DFT results

Crystal  Space group  System  Theory  Remark  Result  measured
Y4RuNi3  P4/mmm  -  PET-OMat-S (machine-learned potential)  -  volume 19.4 Å3/atom  -
wurtzite GaP  P6<sub>3</sub>mc, No. 186  -  DFT (PBEsol)  -  calculated energy band gap 1.30 eV  GaP (wurtzite, P63mc): band gap 2.13 eV (nanostructure, 4 K)
TiCo<sub>6</sub>Al<sub>5</sub> intermetallic  Cmmm, No. 65  -  SOGGA  -  electronic DOS in a window of about ±0.4 eV centered on the Fermi energy 0.611 states/eV per atom  -
BaAg10Zn2  P-1  -  optB86b-vdW  -  electronic DOS in a window of about ±0.4 eV centered on the Fermi energy 0.333 states/eV per atom  -
FeB-type ZrGe  -  (110) surface, film 5.1 angstroms in thickness  r2SCAN meta-GGA  -  electronic DOS in a window of about ±0.2 eV centered on the Fermi energy 0.600 states/eV per atom  -
V<sub>3</sub>Au<sub>2</sub> intermetallic  I4/mmm, No. 139  Vac<sub>V</sub><sup>0</sup> center (8-fold site), in the gold-rich limit, using a cell of 25 atoms  MS0  doubtful: it includes the strain energy of another functional's geometry  E<sub>form</sub> 2.45 eV  -
manganese boride MnB<sub>4</sub>  -  film with its surfaces parallel to the (010) planes, thickness of about 11 Å, with substitution of the outermost B by C  HSE06 hybrid DFT  -  spin polarisation of the electronic states near the Fermi level 43.96 %; highest spin magnetic moment among all atomic sites 2.573 Bohr magnetons  -
CrIr<sub>3</sub> intermetallic  P6<sub>3</sub>/mmc, No. 194  -  PBEsol+SOC  -  electronic DOS in a window of about ±0.2 eV centered on the Fermi energy 0.811 states/eV per atom; highest spin magnetic moment among all atomic sites 0.934 Bohr magnetons; largest single-atom μ<sub>orb</sub> (magnitude) 0.061 Bohr magnetons  -